Relaxed structures from a DFT study of W on As's site in As2Se3 (P21/c)

They can include metastable forms and reference structures, such as a clean host or a free molecule. Learned potentials proposed many of the starting structures, and made any amorphous part.

A periodic cell (As23Se36W, charge -1), relaxed in HSE06 with forces of up to 0.10 eV/Å left:
60
Lattice="0 9.9959 0 0.1042 0 12.0943 12.9675 0 0.0064" pbc="T T T"
As 12.404 6.892 0.089
As 3.757 6.765 0.156
As 8.07 6.794 0.165
Se 4.441 8.788 1.215
Se 0.058 8.906 1.193
Se 8.661 8.828 1.255
Se 1.97 2.01 1.42
Se 6.164 2.026 1.524
Se 10.613 2.149 1.527
Se 10.879 5.999 1.71
Se 6.557 5.902 1.85
Se 2.189 6.007 1.835
As 1.653 8.129 2.817
As 5.968 7.97 2.893
As 10.233 8.007 2.88
As 0.503 2.88 3.174
As 4.887 2.922 3.36
As 9.648 3.38 3.414
Se 12.547 0.903 4.183
Se 4.203 0.813 4.275
Se 9.063 0.514 4.611
Se 11.428 4.377 4.609
Se 4.589 6.935 4.599
Se 8.898 6.885 4.583
Se 0.314 7.113 4.557
Se 6.625 3.464 4.922
Se 2.03 3.694 4.862
W 10.754 2.24 5.438
As 7.302 1.425 5.992
As 2.688 1.694 5.952
As 6.027 8.075 6.204
As 10.257 8.099 6.204
As 1.65 8.254 6.222
Se 9.011 2.703 7.13
Se 2.271 6.185 7.235
Se 12.428 2.763 7.342
Se 6.637 6.046 7.295
Se 10.855 6.055 7.335
Se 4.118 2.88 7.522
Se 8.733 8.938 7.895
Se 4.534 8.973 7.896
Se 13.004 9.018 7.854
As 3.86 6.901 8.897
As 12.454 6.927 8.895
As 8.185 6.864 8.957
As 11.22 1.953 9.246
As 2.713 1.968 9.275
As 6.954 2.041 9.472
Se 2.169 4.062 10.284
Se 10.757 4.073 10.285
Se 6.353 4.111 10.415
Se 2.517 7.962 10.612
Se 6.786 7.951 10.63
Se 11.095 8.029 10.574
Se 12.941 1.21 10.815
Se 4.281 1.198 10.935
Se 8.531 1.283 11.086
As 0.608 3.193 11.945
As 4.805 3.22 12.093
As 9.289 3.328 12.07

A periodic cell (As23Se36W, charge -2, net moment 1 μB), relaxed in HSE06 with forces of up to 0.13 eV/Å left:
60
Lattice="0 9.9959 0 0.1042 0 12.0943 12.9675 0 0.0064" pbc="T T T"
As 3.84 6.669 0.273
As 8.209 6.739 0.256
As 12.468 6.771 0.268
Se 4.507 8.738 1.235
Se 0.269 8.821 1.205
Se 8.72 8.855 1.206
Se 6.16 2.034 1.432
Se 10.539 2.241 1.389
Se 1.802 2.165 1.484
Se 2.283 5.945 1.987
Se 6.712 5.935 1.998
Se 10.951 6.134 2.058
As 10.431 8.342 2.844
As 6.053 8.031 2.941
As 9.101 3.322 3.03
As 1.71 8.064 2.978
As 4.75 3.016 3.161
As 0.341 3.108 3.199
Se 4.146 0.898 4.107
Se 12.512 0.965 4.065
Se 8.812 1.127 4.101
Se 4.675 6.995 4.649
Se 0.228 7.192 4.698
Se 6.345 3.728 4.841
Se 1.968 3.758 4.843
Se 9.217 7.675 4.784
Se 10.44 3.895 4.906
W 10.824 1.529 5.771
As 2.588 1.68 5.811
As 7.101 1.66 5.753
As 6.096 8.148 6.283
As 1.73 8.235 6.338
As 10.411 9.195 6.303
Se 2.402 6.116 7.24
Se 12.556 2.423 7.34
Se 8.62 2.724 7.345
Se 6.801 6.102 7.264
Se 11.079 6.333 7.28
Se 4.036 2.761 7.448
Se 4.582 8.917 8.013
Se 8.609 9.142 8.021
Se 0.43 8.964 8.191
As 3.962 6.792 8.936
As 8.392 6.933 8.897
As 12.572 6.767 8.957
As 7.132 1.763 9.149
As 11.302 1.731 9.235
As 2.664 1.842 9.227
Se 10.701 3.944 10.003
Se 6.474 3.919 10.067
Se 2.154 3.986 10.166
Se 2.594 7.798 10.683
Se 6.873 7.751 10.689
Se 11.216 7.879 10.708
Se 4.289 1.1 10.856
Se 8.567 1.153 10.943
Se 12.931 1.172 10.957
As 4.96 3.173 11.81
As 9.23 3.29 11.806
As 0.575 3.272 11.87

A periodic cell (As23Se36W, charge -3), relaxed in HSE06 with forces of up to 0.13 eV/Å left:
60
Lattice="0 9.9959 0 0.1042 0 12.0943 12.9675 0 0.0064" pbc="T T T"
As 12.216 6.761 0.122
As 3.716 6.785 0.198
As 8.162 6.863 0.266
Se 12.875 8.834 1.196
Se 10.665 2.032 1.292
Se 4.384 8.802 1.275
Se 8.572 8.976 1.299
Se 2.082 2.037 1.402
Se 6.279 2.094 1.496
Se 10.66 5.941 1.64
Se 6.577 5.949 1.909
Se 2.135 6.013 1.856
As 1.499 8.142 2.813
As 5.961 8.019 2.932
As 0.604 2.888 3.141
As 10.097 8.365 3.072
As 5.08 2.978 3.443
As 9.627 3.091 3.36
Se 12.839 0.823 4.082
Se 4.37 0.867 4.308
Se 11.257 4.337 4.519
Se 9.279 0.309 4.608
Se 8.798 6.965 4.604
Se 0.208 7.101 4.589
Se 4.586 7.015 4.659
Se 2.128 3.718 4.837
Se 6.729 3.571 5.12
W 10.932 2.096 5.286
As 2.734 1.701 5.92
As 10.18 8.117 6.231
As 1.538 8.286 6.229
As 6.043 8.163 6.254
As 7.168 1.762 6.664
Se 9.41 2.517 7.097
Se 12.665 2.615 7.202
Se 2.228 6.236 7.257
Se 10.731 5.984 7.362
Se 6.584 6.114 7.36
Se 4.105 2.914 7.55
Se 4.482 9.047 7.917
Se 12.866 8.989 7.86
Se 8.711 8.962 7.969
As 12.315 6.872 8.9
As 3.823 6.965 8.912
As 8.148 6.894 9.037
As 11.415 1.911 9.137
As 6.667 1.861 9.268
As 2.656 1.982 9.285
Se 6.261 4.026 10.161
Se 11 4.032 10.213
Se 2.14 4.092 10.262
Se 2.459 7.967 10.649
Se 10.988 8 10.58
Se 8.552 1.316 10.722
Se 6.751 7.963 10.707
Se 0.139 1.159 10.775
Se 4.167 1.191 11.004
As 9.404 3.284 11.877
As 0.623 3.149 11.957
As 4.87 3.23 12.038

A periodic cell (As23Se36W, charge -1), relaxed in HSE06 with forces of up to 0.16 eV/Å left:
60
Lattice="0 9.9959 0 0.1042 0 12.0943 12.9675 0 0.0064" pbc="T T T"
As 9.207 3.357 0.009
As 12.41 6.882 0.118
As 3.772 6.755 0.157
As 8.071 6.793 0.171
Se 4.445 8.784 1.21
Se 0.093 8.901 1.197
Se 8.664 8.825 1.263
Se 1.962 2.036 1.428
Se 6.173 2.048 1.468
Se 10.641 2.183 1.539
Se 10.883 6.001 1.744
Se 2.213 5.992 1.843
Se 6.56 5.903 1.859
As 1.681 8.114 2.821
As 5.969 7.972 2.895
As 10.237 8.022 2.894
As 0.467 2.876 3.19
As 4.857 2.939 3.294
As 9.631 3.369 3.509
Se 12.331 0.929 4.102
Se 4.216 0.816 4.211
Se 4.595 6.934 4.604
Se 8.896 6.908 4.595
Se 0.323 7.113 4.555
Se 9.071 0.547 4.714
Se 11.398 4.408 4.673
Se 6.573 3.483 4.866
Se 1.997 3.644 4.88
W 10.778 2.289 5.562
As 2.72 1.647 5.929
As 7.197 1.431 5.96
As 6.034 8.078 6.207
As 10.241 8.14 6.214
As 1.667 8.234 6.226
Se 8.831 2.787 7.074
Se 2.278 6.163 7.239
Se 6.653 6.049 7.293
Se 12.437 2.743 7.36
Se 10.836 6.095 7.359
Se 4.14 2.824 7.507
Se 4.536 8.959 7.904
Se 8.706 8.962 7.901
Se 13.025 9.005 7.859
As 3.868 6.882 8.899
As 12.459 6.925 8.912
As 8.191 6.876 8.963
As 2.715 1.933 9.261
As 11.19 1.972 9.304
As 7.104 1.966 9.41
Se 2.146 4.032 10.253
Se 6.448 4.051 10.297
Se 10.767 4.119 10.314
Se 2.522 7.943 10.612
Se 6.783 7.947 10.64
Se 11.11 8.026 10.599
Se 12.922 1.193 10.823
Se 4.32 1.178 10.892
Se 8.633 1.282 11.079
As 0.587 3.189 11.937
As 4.857 3.216 11.992

A periodic cell (As23Se36W, charge -1), relaxed in HSE06 with forces of up to 0.14 eV/Å left:
60
Lattice="0 9.9959 0 0.1042 0 12.0943 12.9675 0 0.0064" pbc="T T T"
As 12.42 6.888 0.103
As 3.763 6.745 0.163
As 8.074 6.788 0.177
Se 4.445 8.776 1.209
Se 0.083 8.908 1.192
Se 8.666 8.821 1.271
Se 1.943 2.019 1.403
Se 6.157 2.022 1.495
Se 10.631 2.176 1.542
Se 10.897 5.995 1.721
Se 6.561 5.898 1.862
Se 2.203 5.99 1.852
As 1.669 8.122 2.819
As 5.969 7.97 2.897
As 10.248 8.009 2.887
As 0.49 2.893 3.168
As 4.853 2.931 3.305
As 9.658 3.39 3.433
Se 4.194 0.82 4.235
Se 12.498 0.93 4.169
Se 9.055 0.547 4.65
Se 11.442 4.382 4.626
Se 4.593 6.929 4.604
Se 8.913 6.896 4.596
Se 0.322 7.118 4.562
Se 6.586 3.481 4.867
Se 2.026 3.676 4.863
W 10.751 2.265 5.486
As 2.682 1.663 5.931
As 7.254 1.464 5.98
As 6.025 8.082 6.21
As 10.257 8.13 6.216
As 1.671 8.239 6.23
Se 8.934 2.791 7.083
Se 2.281 6.163 7.238
Se 6.65 6.049 7.29
Se 10.861 6.086 7.347
Se 12.435 2.765 7.361
Se 4.13 2.824 7.504
Se 4.528 8.959 7.909
Se 8.726 8.962 7.906
Se 13.032 9.009 7.866
As 3.869 6.878 8.902
As 12.471 6.921 8.912
As 8.189 6.879 8.959
As 11.182 1.979 9.25
As 2.696 1.941 9.254
As 7.018 1.954 9.496
Se 2.156 4.05 10.245
Se 10.737 4.105 10.288
Se 6.383 4.048 10.37
Se 2.521 7.937 10.615
Se 6.79 7.95 10.644
Se 11.113 8.028 10.589
Se 12.9 1.217 10.81
Se 4.248 1.171 10.923
Se 8.586 1.277 11.141
As 0.594 3.207 11.919
As 4.813 3.207 12.039
As 9.3 3.351 12.096

A periodic cell (As23Se36W, net moment 3 μB), relaxed in HSE06:
60
Lattice="0 9.9959 0 0.1042 0 12.0943 12.9675 0 0.0064" pbc="T T T"
As 3.816 6.717 0.22
As 8.218 6.79 0.23
As 12.489 6.755 0.229
Se 0.215 8.828 1.169
Se 4.487 8.79 1.179
Se 8.813 8.888 1.18
Se 6.183 2.113 1.439
Se 10.533 2.22 1.398
Se 1.862 2.124 1.492
Se 2.294 5.968 1.945
Se 6.705 5.983 1.943
Se 10.952 6.071 1.98
As 10.466 8.264 2.824
As 1.724 8.101 2.894
As 6.041 8.089 2.874
As 9.143 3.237 3.104
As 0.356 3.021 3.204
As 4.776 3.091 3.169
Se 12.588 0.909 4.103
Se 4.205 0.966 4.117
Se 8.767 1.045 4.16
Se 4.674 7.061 4.599
Se 0.286 7.162 4.611
Se 9.095 7.472 4.666
Se 6.398 3.788 4.839
Se 1.944 3.754 4.864
Se 10.602 3.863 4.874
W 10.811 1.56 5.776
As 2.657 1.714 5.838
As 7.043 1.714 5.787
As 6.044 8.224 6.238
As 1.734 8.254 6.249
As 10.37 8.668 6.353
Se 11.077 6.494 7.142
Se 2.373 6.165 7.213
Se 6.755 6.184 7.241
Se 12.524 2.496 7.396
Se 8.612 2.716 7.371
Se 4.073 2.862 7.455
Se 4.532 8.982 7.963
Se 0.333 9.045 8.053
Se 8.757 9.123 8.068
As 3.926 6.866 8.913
As 8.299 6.926 8.93
As 12.609 6.917 8.932
As 7.084 1.846 9.198
As 2.717 1.904 9.225
As 11.298 1.776 9.303
Se 6.484 4.004 10.082
Se 10.747 3.978 10.1
Se 2.171 4.023 10.197
Se 2.555 7.867 10.653
Se 6.882 7.864 10.668
Se 11.23 7.913 10.67
Se 4.343 1.171 10.854
Se 8.53 1.215 10.978
Se 12.96 1.186 10.954
As 4.963 3.246 11.835
As 0.621 3.265 11.902
As 9.219 3.333 11.851

A periodic cell (As23Se36W, charge +3), relaxed in DD-RSH-CAM:
60
Lattice="0 9.9959 0 0.1042 0 12.0943 12.9675 0 0.0064" pbc="T T T"
As 3.743 6.746 0.149
As 12.469 6.83 0.128
As 8.124 6.848 0.158
Se 0.126 8.84 1.218
Se 4.391 8.761 1.22
Se 8.753 8.866 1.237
Se 10.518 2.143 1.384
Se 1.945 2.053 1.465
Se 6.325 2.096 1.583
Se 2.215 5.93 1.849
Se 6.609 5.944 1.834
Se 10.869 5.992 1.762
As 1.67 8.018 2.878
As 5.966 8.001 2.882
As 10.338 8.057 2.854
As 0.528 3.041 3.145
As 9.189 3.154 3.067
As 4.912 3.06 3.331
Se 4.293 0.909 4.2
Se 12.439 1.066 4.182
Se 9.058 1.058 4.317
Se 10.952 4.35 4.564
Se 0.271 7.017 4.585
Se 4.634 6.951 4.609
Se 8.943 7.091 4.599
Se 2.028 3.713 4.88
Se 6.558 3.702 4.982
W 10.923 2.326 5.625
As 2.707 1.641 5.858
As 7.215 1.622 5.915
As 6.023 8.143 6.212
As 1.691 8.152 6.202
As 10.371 8.209 6.229
Se 8.981 2.617 7.216
Se 2.333 6.126 7.264
Se 6.689 6.141 7.304
Se 10.972 6.162 7.275
Se 12.339 2.745 7.453
Se 4.083 2.854 7.467
Se 0.181 9.029 7.881
Se 4.476 9.018 7.881
Se 8.839 9.042 7.917
As 3.883 6.938 8.921
As 8.238 6.967 8.945
As 12.579 6.954 8.915
As 2.88 1.842 9.272
As 11.126 1.796 9.468
As 6.797 1.959 9.458
Se 10.703 4.03 10.215
Se 2.301 3.923 10.271
Se 6.451 4.172 10.327
Se 2.495 7.962 10.627
Se 6.825 7.997 10.629
Se 11.182 7.993 10.6
Se 4.79 1.185 10.766
Se 12.903 1.165 10.92
Se 8.472 1.22 11.027
As 0.665 3.216 11.914
As 9.139 3.356 11.914
As 5.024 3.275 12.076

A periodic cell (As23Se36W, charge +2, net moment 1 μB), relaxed in DD-RSH-CAM with forces of up to 0.11 eV/Å left:
60
Lattice="0 9.9959 0 0.1042 0 12.0943 12.9675 0 0.0064" pbc="T T T"
As 12.457 6.822 0.14
As 3.743 6.753 0.161
As 8.127 6.851 0.168
Se 0.117 8.845 1.211
Se 4.394 8.779 1.214
Se 8.749 8.882 1.224
Se 10.54 2.155 1.372
Se 1.978 2.067 1.474
Se 6.279 2.111 1.555
Se 6.612 5.949 1.844
Se 10.859 6.012 1.778
Se 2.218 5.939 1.858
As 10.344 8.097 2.845
As 1.656 8.032 2.875
As 5.967 8.016 2.871
As 9.162 3.118 3.051
As 0.542 3.047 3.182
As 4.892 3.069 3.319
Se 12.465 1.101 4.148
Se 4.305 0.91 4.183
Se 9.013 1.016 4.296
Se 10.8 4.344 4.57
Se 0.263 7.018 4.58
Se 4.635 6.975 4.604
Se 8.931 7.177 4.6
Se 2.07 3.735 4.891
Se 6.556 3.72 4.955
W 10.801 2.307 5.63
As 7.198 1.644 5.903
As 2.739 1.664 5.859
As 1.669 8.166 6.199
As 6.015 8.166 6.214
As 10.379 8.242 6.246
Se 8.913 2.605 7.301
Se 2.33 6.141 7.257
Se 6.683 6.161 7.298
Se 10.954 6.172 7.265
Se 12.421 2.463 7.407
Se 4.124 2.866 7.47
Se 0.165 8.989 7.906
Se 4.469 9.023 7.889
Se 8.834 9.036 7.939
As 3.876 6.939 8.92
As 12.564 6.906 8.922
As 8.237 6.955 8.952
As 2.877 1.879 9.262
As 11.196 1.843 9.427
As 6.806 1.915 9.463
Se 10.732 4.052 10.217
Se 2.306 3.968 10.253
Se 6.462 4.149 10.279
Se 2.489 7.955 10.631
Se 6.822 7.989 10.634
Se 11.184 7.98 10.603
Se 4.709 1.213 10.812
Se 12.963 1.201 10.923
Se 8.458 1.232 11.038
As 0.704 3.239 11.924
As 9.16 3.363 11.902
As 5.007 3.309 12.043

A periodic cell (As23Se36W, charge +1, net moment 2 μB), relaxed in DD-RSH-CAM with forces of up to 0.12 eV/Å left:
60
Lattice="0 9.9959 0 0.1042 0 12.0943 12.9675 0 0.0064" pbc="T T T"
As 12.376 6.83 0.149
As 3.696 6.788 0.193
As 8.081 6.819 0.204
Se 4.365 8.81 1.242
Se 0.017 8.856 1.229
Se 8.673 8.866 1.246
Se 10.621 2.17 1.281
Se 2.1 2.085 1.477
Se 6.28 2.071 1.556
Se 10.811 6.005 1.807
Se 6.546 5.94 1.879
Se 2.162 5.979 1.883
As 5.921 8.018 2.9
As 1.574 8.077 2.887
As 10.261 8.082 2.88
As 9.255 3.192 2.95
As 0.582 2.931 3.22
As 4.979 3.064 3.359
Se 4.299 0.937 4.229
Se 9.164 1.068 4.162
Se 12.728 0.926 4.255
Se 10.898 4.097 4.52
Se 4.566 6.994 4.626
Se 0.212 7.056 4.61
Se 8.87 7.101 4.614
Se 2.084 3.781 4.881
Se 6.694 3.663 4.957
W 11.02 2.106 5.749
As 7.382 1.551 5.792
As 2.738 1.737 5.901
As 1.592 8.242 6.222
As 5.974 8.161 6.233
As 10.271 8.228 6.256
Se 9.047 2.39 7.317
Se 6.567 6.132 7.317
Se 2.253 6.213 7.28
Se 10.924 6.173 7.258
Se 12.692 2.803 7.501
Se 4.154 2.961 7.473
Se 13.029 9.05 7.925
Se 4.439 9.057 7.905
Se 8.736 8.971 7.976
As 12.481 6.946 8.932
As 3.816 6.983 8.941
As 8.155 6.875 8.963
As 2.871 1.99 9.242
As 11.453 1.886 9.338
As 6.797 1.924 9.45
Se 10.795 4.039 10.166
Se 2.378 4.062 10.3
Se 6.477 4.149 10.302
Se 11.095 7.997 10.626
Se 6.774 7.933 10.658
Se 2.448 8.001 10.666
Se 4.699 1.24 10.793
Se 0.159 1.241 10.941
Se 8.473 1.21 10.979
As 9.232 3.323 11.838
As 0.794 3.277 11.974
As 5.017 3.3 12.076

A periodic cell (As23Se36W, net moment 1 μB), relaxed in DD-RSH-CAM:
60
Lattice="0 9.9959 0 0.1042 0 12.0943 12.9675 0 0.0064" pbc="T T T"
As 4.821 3.276 0.023
As 9.136 3.326 0.005
As 3.738 6.774 0.148
As 12.401 6.891 0.094
As 8.086 6.795 0.169
Se 4.439 8.785 1.207
Se 0.041 8.909 1.194
Se 8.665 8.82 1.269
Se 1.994 2.014 1.4
Se 10.558 2.13 1.55
Se 6.229 2.06 1.558
Se 10.874 5.983 1.707
Se 6.56 5.895 1.846
Se 2.184 6.012 1.835
As 1.635 8.129 2.815
As 5.963 7.962 2.89
As 10.243 7.988 2.886
As 0.482 2.871 3.182
As 4.878 2.967 3.359
As 9.618 3.39 3.445
Se 4.194 0.833 4.216
Se 12.484 0.932 4.203
Se 9.037 0.532 4.625
Se 11.442 4.344 4.61
Se 4.585 6.936 4.601
Se 8.902 6.868 4.585
Se 0.306 7.105 4.555
Se 6.593 3.461 4.947
Se 2.01 3.682 4.856
W 10.705 2.241 5.489
As 2.676 1.663 5.904
As 7.236 1.383 5.977
As 6.034 8.077 6.198
As 10.257 8.096 6.204
As 1.634 8.252 6.218
Se 8.893 2.645 7.196
Se 2.277 6.196 7.242
Se 6.633 6.051 7.294
Se 10.858 6.059 7.336
Se 12.388 2.758 7.37
Se 4.119 2.892 7.448
Se 8.735 8.949 7.895
Se 4.523 9.004 7.876
Se 12.991 9.011 7.854
As 3.855 6.939 8.901
As 8.196 6.872 8.946
As 12.453 6.926 8.906
As 2.827 1.953 9.235
As 11.208 1.919 9.277
As 6.819 2.003 9.548
Se 2.271 4.016 10.268
Se 10.703 4.04 10.313
Se 6.41 4.199 10.401
Se 6.794 7.945 10.629
Se 2.509 8 10.616
Se 11.088 8.024 10.582
Se 4.662 1.238 10.783
Se 12.977 1.204 10.792
Se 8.453 1.258 11.104
As 0.652 3.185 11.909

A periodic cell (As23Se36W, charge -1), relaxed in DD-RSH-CAM with forces of up to 0.10 eV/Å left:
60
Lattice="0 9.9959 0 0.1042 0 12.0943 12.9675 0 0.0064" pbc="T T T"
As 12.404 6.894 0.09
As 3.756 6.767 0.157
As 8.071 6.797 0.165
Se 4.44 8.789 1.217
Se 0.058 8.907 1.195
Se 8.659 8.829 1.256
Se 1.97 2.011 1.421
Se 6.163 2.025 1.522
Se 10.611 2.148 1.528
Se 10.879 6.002 1.711
Se 6.557 5.904 1.849
Se 2.189 6.009 1.835
As 1.651 8.129 2.818
As 5.967 7.971 2.893
As 10.231 8.009 2.88
As 0.505 2.881 3.176
As 4.889 2.922 3.36
As 9.648 3.379 3.413
Se 12.55 0.905 4.182
Se 4.203 0.814 4.276
Se 9.064 0.515 4.607
Se 11.429 4.371 4.608
Se 4.59 6.934 4.6
Se 8.9 6.884 4.583
Se 0.314 7.111 4.556
Se 6.623 3.467 4.923
Se 2.031 3.695 4.861
W 10.752 2.239 5.442
As 7.305 1.427 5.99
As 2.688 1.696 5.951
As 6.027 8.074 6.205
As 10.256 8.1 6.204
As 1.649 8.251 6.222
Se 9.008 2.702 7.135
Se 2.271 6.184 7.236
Se 12.429 2.771 7.345
Se 6.636 6.045 7.296
Se 10.853 6.055 7.334
Se 4.117 2.882 7.522
Se 8.733 8.937 7.894
Se 4.533 8.972 7.896
Se 13.004 9.016 7.853
As 3.858 6.9 8.898
As 12.453 6.926 8.894
As 8.184 6.863 8.957
As 11.224 1.953 9.244
As 2.713 1.966 9.274
As 6.955 2.039 9.47
Se 2.169 4.06 10.284
Se 10.757 4.07 10.286
Se 6.354 4.109 10.412
Se 2.517 7.964 10.612
Se 6.788 7.952 10.629
Se 11.097 8.03 10.574
Se 12.943 1.208 10.815
Se 4.283 1.197 10.932
Se 8.531 1.282 11.085
As 0.607 3.191 11.944
As 4.805 3.218 12.092
As 9.288 3.326 12.07

A periodic cell (As23Se36W, charge -2, net moment 1 μB), relaxed in DD-RSH-CAM with forces of up to 0.13 eV/Å left:
60
Lattice="0 9.9959 0 0.1042 0 12.0943 12.9675 0 0.0064" pbc="T T T"
As 3.841 6.67 0.274
As 8.21 6.739 0.256
As 12.471 6.773 0.268
Se 4.506 8.739 1.237
Se 0.267 8.823 1.208
Se 8.719 8.855 1.207
Se 6.159 2.033 1.432
Se 10.538 2.239 1.389
Se 1.8 2.164 1.484
Se 2.283 5.948 1.987
Se 6.714 5.939 2
Se 10.952 6.138 2.056
As 10.431 8.345 2.843
As 6.051 8.033 2.943
As 9.104 3.321 3.032
As 1.71 8.067 2.977
As 4.752 3.016 3.161
As 0.339 3.106 3.2
Se 4.146 0.899 4.106
Se 12.523 0.965 4.066
Se 8.807 1.126 4.099
Se 4.678 6.994 4.651
Se 0.232 7.192 4.697
Se 6.348 3.729 4.839
Se 1.968 3.758 4.841
Se 9.215 7.672 4.781
Se 10.443 3.891 4.906
W 10.82 1.523 5.77
As 2.586 1.68 5.809
As 7.103 1.661 5.753
As 6.095 8.145 6.286
As 1.73 8.233 6.34
As 10.401 9.181 6.302
Se 2.402 6.115 7.242
Se 12.562 2.419 7.343
Se 8.617 2.727 7.348
Se 6.8 6.099 7.265
Se 11.076 6.35 7.274
Se 4.033 2.764 7.446
Se 4.582 8.916 8.014
Se 8.611 9.137 8.022
Se 0.43 8.964 8.191
As 3.962 6.791 8.937
As 8.387 6.928 8.9
As 12.571 6.773 8.956
As 7.13 1.764 9.149
As 11.307 1.735 9.234
As 2.665 1.841 9.224
Se 10.703 3.944 10.007
Se 6.471 3.918 10.067
Se 2.153 3.984 10.165
Se 2.596 7.799 10.684
Se 6.874 7.754 10.69
Se 11.219 7.881 10.708
Se 4.288 1.1 10.854
Se 8.567 1.153 10.942
Se 12.932 1.172 10.954
As 4.958 3.171 11.81
As 9.228 3.289 11.806
As 0.576 3.271 11.868

A periodic cell (As23Se36W, charge -3), relaxed in DD-RSH-CAM with forces of up to 0.13 eV/Å left:
60
Lattice="0 9.9959 0 0.1042 0 12.0943 12.9675 0 0.0064" pbc="T T T"
As 12.215 6.764 0.124
As 3.713 6.787 0.199
As 8.161 6.865 0.265
Se 12.874 8.835 1.198
Se 10.666 2.032 1.299
Se 4.381 8.804 1.277
Se 8.57 8.977 1.299
Se 2.083 2.034 1.4
Se 6.278 2.092 1.495
Se 10.657 5.947 1.643
Se 2.133 6.015 1.856
Se 6.575 5.952 1.907
As 1.497 8.143 2.814
As 5.957 8.019 2.932
As 0.609 2.887 3.14
As 10.096 8.365 3.069
As 5.083 2.979 3.441
As 9.628 3.087 3.358
Se 12.845 0.823 4.083
Se 4.371 0.871 4.308
Se 11.257 4.332 4.516
Se 9.279 0.311 4.607
Se 8.8 6.964 4.602
Se 0.209 7.099 4.589
Se 4.586 7.013 4.66
Se 2.129 3.72 4.835
Se 6.731 3.575 5.116
W 10.934 2.093 5.286
As 2.734 1.704 5.919
As 10.179 8.118 6.229
As 1.538 8.284 6.23
As 6.041 8.161 6.255
As 7.169 1.765 6.658
Se 9.41 2.512 7.096
Se 12.663 2.623 7.205
Se 2.227 6.235 7.258
Se 10.727 5.984 7.362
Se 6.583 6.113 7.361
Se 4.105 2.915 7.551
Se 4.481 9.045 7.917
Se 12.865 8.987 7.859
Se 8.71 8.962 7.968
As 12.313 6.871 8.898
As 3.82 6.965 8.913
As 8.147 6.894 9.036
As 11.415 1.913 9.135
As 6.674 1.862 9.272
As 2.658 1.98 9.285
Se 6.263 4.025 10.164
Se 10.998 4.03 10.217
Se 2.14 4.088 10.261
Se 2.458 7.969 10.649
Se 10.99 8.001 10.58
Se 8.555 1.313 10.727
Se 6.753 7.966 10.707
Se 0.139 1.159 10.774
Se 4.171 1.19 11.001
As 9.404 3.281 11.881
As 0.623 3.148 11.956
As 4.869 3.228 12.038

A periodic cell (As23Se36W, charge -1), relaxed in DD-RSH-CAM with forces of up to 0.18 eV/Å left:
60
Lattice="0 9.9959 0 0.1042 0 12.0943 12.9675 0 0.0064" pbc="T T T"
As 9.215 3.357 0.016
As 12.411 6.881 0.122
As 3.77 6.753 0.158
As 8.075 6.792 0.174
Se 4.444 8.783 1.21
Se 0.09 8.905 1.194
Se 8.661 8.829 1.263
Se 1.953 2.028 1.427
Se 6.178 2.042 1.47
Se 10.646 2.177 1.55
Se 10.884 5.998 1.742
Se 2.214 5.994 1.848
Se 6.564 5.904 1.862
As 1.674 8.117 2.821
As 5.966 7.972 2.896
As 10.234 8.019 2.89
As 0.466 2.892 3.185
As 4.85 2.943 3.284
As 9.618 3.37 3.51
Se 12.354 0.959 4.132
Se 4.207 0.822 4.205
Se 4.597 6.926 4.603
Se 8.901 6.906 4.598
Se 0.322 7.112 4.557
Se 9.068 0.553 4.707
Se 11.391 4.397 4.673
Se 6.566 3.471 4.86
Se 1.994 3.645 4.88
W 10.762 2.283 5.565
As 7.187 1.417 5.95
As 2.71 1.647 5.925
As 6.032 8.077 6.207
As 10.239 8.146 6.216
As 1.666 8.232 6.229
Se 8.809 2.78 7.074
Se 2.277 6.16 7.241
Se 6.652 6.047 7.292
Se 12.443 2.727 7.357
Se 10.839 6.099 7.361
Se 4.138 2.828 7.494
Se 4.533 8.956 7.903
Se 8.703 8.965 7.905
Se 13.029 9.006 7.864
As 3.867 6.881 8.9
As 12.459 6.927 8.917
As 8.19 6.877 8.965
As 2.724 1.93 9.253
As 11.195 1.975 9.301
As 7.124 1.977 9.404
Se 2.153 4.029 10.244
Se 6.459 4.058 10.299
Se 10.768 4.123 10.319
Se 2.522 7.946 10.613
Se 6.787 7.951 10.644
Se 11.111 8.028 10.605
Se 12.925 1.199 10.82
Se 4.335 1.172 10.88
Se 8.63 1.284 11.086
As 0.595 3.191 11.933
As 4.867 3.208 11.984

A periodic cell (As23Se36W, charge -1), relaxed in DD-RSH-CAM:
60
Lattice="0 9.9959 0 0.1042 0 12.0943 12.9675 0 0.0064" pbc="T T T"
As 12.42 6.89 0.103
As 3.762 6.745 0.163
As 8.074 6.789 0.176
Se 4.443 8.774 1.212
Se 0.081 8.908 1.196
Se 8.667 8.817 1.274
Se 1.943 2.024 1.404
Se 6.153 2.019 1.497
Se 10.634 2.171 1.549
Se 10.895 6.004 1.722
Se 6.562 5.9 1.862
Se 2.2 5.996 1.851
As 1.665 8.124 2.824
As 5.967 7.969 2.899
As 10.249 8.013 2.893
As 0.495 2.886 3.177
As 4.85 2.928 3.306
As 9.658 3.4 3.43
Se 4.19 0.816 4.234
Se 12.513 0.919 4.169
Se 9.056 0.554 4.644
Se 11.451 4.379 4.62
Se 4.593 6.926 4.605
Se 8.916 6.892 4.598
Se 0.32 7.119 4.563
Se 6.581 3.483 4.868
Se 2.027 3.688 4.864
W 10.757 2.264 5.47
As 2.678 1.668 5.924
As 7.256 1.467 5.978
As 6.023 8.079 6.211
As 10.256 8.131 6.216
As 1.67 8.238 6.23
Se 8.94 2.792 7.078
Se 2.278 6.165 7.242
Se 6.65 6.049 7.292
Se 10.86 6.087 7.344
Se 12.428 2.777 7.361
Se 4.127 2.827 7.498
Se 4.526 8.954 7.909
Se 8.723 8.959 7.905
Se 13.033 9.006 7.867
As 3.867 6.875 8.905
As 12.468 6.921 8.911
As 8.189 6.877 8.96
As 2.7 1.937 9.25
As 11.189 1.98 9.251
As 7.019 1.953 9.497
Se 2.16 4.045 10.24
Se 10.734 4.106 10.287
Se 6.379 4.047 10.368
Se 2.52 7.938 10.616
Se 6.79 7.951 10.643
Se 11.113 8.028 10.59
Se 12.905 1.215 10.812
Se 4.251 1.171 10.922
Se 8.582 1.272 11.146
As 0.595 3.208 11.915
As 4.81 3.207 12.042
As 9.303 3.345 12.095
